First-principles data

compound  space group  case  theory  remark  result  expt.
PrMnCo  No. 46  -  PBE  doubtful  ΔH_f -0.12 eV per atom  -
SrTiO3  R3m  -  GW (G0W0 from PBE)  -  computed band-gap energy 3.68 eV  SrTiO3 (perovskite, Pm-3m): band gap = 3.25 eV (ellipsometry)
AuPd₄In₃  No. 187  -  r2SCAN  -  computed band-gap energy 0.00 eV  -
Co₃Ge₂  No. 187  +1.5% uniaxial strain along [0001], other dimensions held  LDA  -  net magnetization 0.30 Bohr magnetons per atom  -
SnGeSi₂O₈  No. 1  +1.5% biaxial strain in the (001) plane  r2SCAN  -  lattice constant a 5.203 angstrom; unit-cell edge length b 5.286 angstrom; c 9.052 angstrom; ρ_calc 3.040 g/cm^3; average nearest-neighbor distance 1.687 angstrom; minimum distance from Ge to its nearest neighbors 1.739 angstrom  -
CoP₃ skutterudite  -  +0.75% biaxial strain in the (111) plane  PBEsol  doubtful  DOS near E_F (about ±0.4 eV) 0.059 states/eV per atom  -
TlTaO₄  No. 36  -0.8% biaxial strain in the (001) plane  MACE-MPA-0 (machine-learned potential)  -  ΔE vs. the undeformed cell 1.218 meV per atom; half-trace of the in-plane stress tensor (compression negative) -1.686 GPa  -
Sr₄ZrTi₃O₁₂  No. 47  +1% biaxial strain in the (010) plane  r2SCAN0  -  computed smallest valence-to-conduction band gap at the same k-point 4.568 eV  -
Co₄Hf₄Si₇  No. 139  +1% biaxial strain in the (001) plane  PBE  -  lattice constant a 12.98 angstrom; c 5.020 angstrom; ρ_calc 8.997 g/cm^3; average nearest-neighbor distance 2.487 angstrom; minimum distance from Si to its nearest neighbors 2.373 angstrom; d_max from Si to its first coordination shell 2.843 angstrom  unstrained Co4Hf4Si7 (Co4Zr4Ge7 type, I4/mmm): a = 12.73, c = 5.02 Å
zincblende ZnO  -  -  Tersoff (force field)  without LO-TO splitting  highest phonon wavenumber at q = 0 (without LO–TO splitting) 661 cm⁻¹  ZnO (P63mc): highest zone-centre phonon = 551.7 cm⁻¹ (single crystal, 10 K, inelastic neutron scattering)
TiPtSiGe  No. 31  -  SCAN  -  average volume per atom 15.6 A^3/atom  -
La₂MnFeO₆  No. 148  +1% uniaxial strain along [0001]  PET-OMat-S (machine-learned potential)  not the ground state  ΔE vs. the undeformed cell 0.747 meV per atom; axial stress under uniaxial loading (tensile positive) 1.925 GPa  -
1T-HfSe₂  -  -  r2SCAN+rVV10  -  computed band-gap energy 0.81 eV  band gap = 1.13 eV
double perovskite Cs₂AgInF₆  -  -  PBEsol  -  compression modulus 48 GPa  -
W2Re2S4TeSe3  Pm  at 2 GPa  PBE  -  DOS near E_F (about ±0.4 eV) 0.384 states/eV per atom  -
Hf₂SSe₃  No. 156  -  r2SCAN+rVV10  -  elastic stiffness constant C33 36.56 GPa; elastic stiffness constant C44 10.69 GPa; ν_H 0.217  -